First-principles data

CsSc2In3Te8 [C2/m] was studied in r²SCAN+rVV10, where its computed bandgap energy equals 0.37 eV.
Within r²SCAN+rVV10, Te2SO7 [Pmn21] is found to have a mean atomic volume of 14.2 Å3/atom. Measurements on it find a volume of 14.33 Å³/atom (diffraction).
Pb4Ta5Te2Se8 [R3m] was studied in r²SCAN+rVV10 (remark: the magnetic order is undecided), where its net spin moment equals 0.00 Bohr magnetons per atom.
Within r2SCAN meta-GGA, CrSBr [Pmmn] (remark: the magnetic order is undecided) is found to have a net spin moment of 1.00 Bohr magnetons per atom. As measured, it has a saturation moment per atom of 0.9167 μB (orthorhombic layered van der Waals, single crystal, in a saturating field, magnetization).
Within r2SCAN meta-GGA, NaCl-type CuCl is found to have a formation enthalpy of -0.40 eV atom⁻¹. Measurements on CuCl (zincblende, F-43m) find a formation enthalpy of -134.7 kJ/mol (298 K).
K2SrO2 [Ibam] was studied in HSE06 hybrid DFT, where its formation enthalpy equals -1.60 eV atom⁻¹.
Within r2SCAN meta-GGA, Sr2BeO3 [Cmce] is found to have a computed bandgap energy of 4.50 eV.
Within HSE06 hybrid DFT, RbYO2 [P63/mmc] is found to have a formation enthalpy of -2.77 eV atom⁻¹.
Within r2SCAN meta-GGA, CaZrF6 [P42/m] (spin-unpolarized) is found to have a mean atomic volume of 12.8 Å3/atom.
Within r2SCAN meta-GGA, Na2TlAuO2 [Pnnm] is found to have a net spin moment of 0.00 Bohr magnetons per atom.
Within r²SCAN+U, trirutile Cr2WO6 is found to have a crystallographic density D_x of 6.81 g/cc and an energy above the convex hull of competing phases of -19 meV atom⁻¹. As measured, it has a density of 6680 kg/m³.
ordered K0.5Li1.5Se [P-3m1] was studied in r²SCAN+rVV10, where its mean atomic volume equals 20.4 Å3/atom.